Simulation summary

Compound, Symmetry, System, experimental value, Theory, Remark, Result
CaMnSb2 (100), P4/nmm, 6.4 Å slab, -, mBEEF, not the ground state, work function 3.83 eV
Nb3Sb, Pm-3n, -, -, PBEsol, "doubtful: the average over energy may be far from the value at the Fermi level itself, and can even change the other way", density of states within about 0.4 eV of the Fermi level 0.717 states/eV per atom
CaZnOS, P63mc, "(11-20) surface, 5.6 Å film", "bulk CaZnOS (P63mc): band gap = 4.27 eV (powder, diffuse reflectance)", HSE06, -, computed smallest direct gap 3.758 eV
ScGeNbO6, P42nm, "neutral Ge vacancy, 36-atom cell", -, r2SCAN, doubtful, net spin moment of the cell 4 μB
Rb2TeAt6, I4/m, "(101) surface, 20.2 Å film", -, MS1, -, electron affinity 4.16 eV
NbO, -, "(110) film, about 10 Å thick, with Sb for the outermost Nb", -, r2SCAN+rVV10, -, density of states within about 0.2 eV of the Fermi level 0.489 states/eV per atom
chalcopyrite Sb2SnZn, -, "Al_Sn defect, 1 out of 8", -, MACE-MPA-0 (machine-learned potential), -, substitution energy -0.21 eV
Ni4Si, I4/m, "(110) surface, 15.3 Å film", -, PBEsol, -, work function 4.61 eV
Zr3TiTe8, R-3m, "sheet, 1 layer", -, r2SCAN+SOC, doubtful, density of states within about 0.2 eV of the Fermi level 0.242 states/eV per atom
CsF12KOs2, R-3m, -, -, r2SCAN, -, magnetic moment 0.38 μB/atom
CrF6Sr (11-20), R-3m, 3.6 Å slab, -, PBEsol+SOC, -, "largest spin moment on one atom 1.891 μB; largest orbital moment on one atom, in size 0.128 μB"
LaPd6Te2, Cm, "Pd_Te⁰ defect (5-fold site), periodic cell with 36 atoms", -, HISS, -, density of states within about 0.4 eV of the Fermi level 0.374 states/eV per atom
CuSeTl, P4/nmm, -, -, HSE06, -, computed smallest direct gap 1.544 eV
zincblende AlAs (110), F-43m, 8.0 Å slab, AlAs (F-43m): electron affinity = 3.5 eV (300 K), r2SCAN, -, electron affinity 4.14 eV
CLaO (010), C2/m, 7.9 Å slab, -, PBEsol, -, ionization potential 4.54 eV
Mg3SnZn2, P4/mmm, "Zn_Sn⁰ defect, periodic cell with 54 atoms", -, optB88-vdW, -, density of states within about 0.4 eV of the Fermi level 0.362 states/eV per atom
MoIr, P4/mmm, "(110) surface, 3.9 Å film", -, r2SCAN+SOC, -, work function 4.58 eV
Pd2Bi, Cmc21, "(110) surface, 10.1 Å film", -, r2SCAN, -, density of states within about 0.2 eV of the Fermi level 0.519 states/eV per atom
Al2Co3GaMn3Ta3, Imm2, -, -, PBEsol, -, volume 12.7 Å³/atom
Cl6GeKV (11-20), P312, 6.5 Å slab, -, PBEsol, -, surface energy 0.12 J/m2
AgAl2CuS2Te2, P1, -, -, GAM, -, bulk modulus 44 GPa
LaNiO3 (11-20), R-3c, 10.8 Å slab, -, r2SCAN, -, work function 5.50 eV
GePdS2Se, C2/m, "P_S defect (2-fold site), 1 out of 12", -, PBEsol, doubtful: it includes the strain energy of another functional's geometry, substitution energy 1.58 eV
Ni5Pt, P-3m1, -, -, PBEsol, -, density of states within about 0.2 eV of the Fermi level 1.628 states/eV per atom; spin polarisation near the Fermi level -77.95 %; largest spin moment on one atom 0.706 μB
MoNTa, P4/nmm, "vanadium incorporated on the Ta sublattice, 1 out of 8", -, PBEsol, -, density of states within about 0.4 eV of the Fermi level 0.319 states/eV per atom
AlC2Nb2W, P63mc, "V_C⁰ defect (next to 6 Nb), periodic cell with 48 atoms", -, HSE06, -, density of states within about 0.4 eV of the Fermi level 0.325 states/eV per atom
Al4Cu2W3, C2/m, -, -, SevenNet-l3i5 (machine-learned potential), -, formation energy -0.06 eV/atom
Na2RbSe4Ta, I-42m, -, -, PET-MAD-S 1.6 (machine-learned potential), -, lowest optical phonon at the zone centre (negative if imaginary) 45.16 cm⁻¹
CoRu3 (0001), P63/mmc, 6.2 Å slab, -, MS0, -, work function 5.10 eV
chalcopyrite GeMgP2, -, "As_Ge defect, 1 out of 8", -, PBEsol, -, substitution energy 1.33 eV
Ge2LaRu2Sr, P4mm, "Ga_Ge defect (site 1 of 2), 1 out of 8", -, MVS, -, density of states within about 0.4 eV of the Fermi level 0.597 states/eV per atom
CaScPt2Ga2, P-3m1, "(11-20) surface, 6.6 Å film", -, r2SCAN, -, density of states within about 0.2 eV of the Fermi level 0.906 states/eV per atom